Simulation summary

Calculations on AlBN₂ (P6̄m2) (pressurized to 4 GPa) with LDA (VWN) yield a calculated band gap of 1.90 eV.
With PBE, we obtain for ZrZn₃ (Pm3̄m) a B0 of 94 GPa.
Calculations on NiAs-type SnCu (-3% strain applied along the [0001] axis) with PBEsol yield a cell length a of 4.156 Å, a unit-cell parameter c of 4.823 Å, a D_calc of 8.391 g cm⁻³, an avg. NN distance rNN of 2.548 Å, a shortest Sn–X distance (X in the first shell) of 2.685 Å and a longest Sn bond length in the first coordination shell of 2.685 Å. In experiments on unstrained SnCu (P63/mmc), a = 4.19, c = 5.086 Å (diffraction).
With LDA, we obtain for Hg₃S₂Te (I4/mmm) a D_calc of 9.927 g cm⁻³, an avg. NN distance rNN of 2.645 Å, a cell length a of 4.003 Å, a unit-cell parameter c of 16.57 Å and a mean bond length between the Hg site and its 6 nearest neighbours of 2.808 Å.
With r²SCAN, we obtain for antifluorite K2ReCl6 (Fm-3m) (remark: not the ground state) a G_VRH of 9.50 GPa, a Young's modulus (Voigt–Reuss–Hill average) of 24.19 GPa, an elastic stiffness c11 of 27.48 GPa, an elastic stiffness c12 of 13.03 GPa, an elastic stiffness c44 of 11.40 GPa and a maximum local spin moment of 2.486 Bohr magnetons. Experimentally, K2ReCl6 (Fm-3m) has an ordered moment of 2.6 μB (for Re, neutron diffraction).
With rev-vdW-DF2, we obtain for Pb₃SeTe₂ (P6̄m2) an elastic stiffness c33 of 75.12 GPa and an elastic stiffness c44 of 24.65 GPa.
With PBEsol, we obtain for Ti₂Si₃C₅ (P3m1) (pressurized to 5 GPa) a cell volume per atom of 11.0 Å3/atom.
With PBE, we obtain for ZnIn₂ (I4/mcm) a cell length a of 7.031 Å, a unit-cell parameter c of 5.575 Å, a D_calc of 7.109 g cm⁻³ and an avg. NN distance rNN of 2.928 Å.
Calculations on Mn₆PbGe (P4/mmm) with PET-OMat-S (machine-learned potential) (remark: not the ground state) yield a B0 of 98 GPa.
Calculations on Ni₂H (R3̄m) (-1% strain applied along the [0001] axis) with PBE yield a mean transverse strain ε_trans of 0.309 %.
Calculations on cubic perovskite RbCdF₃ with PBEsol yield a cell volume per atom of 17.3 Å3/atom.
With PBEsol, we obtain for Si₃C (P3̄m1) (same cell size and shape as Ge₃C) an average DOS within approximately ±0.2 eV of the Fermi level of 0.263 states/eV per atom.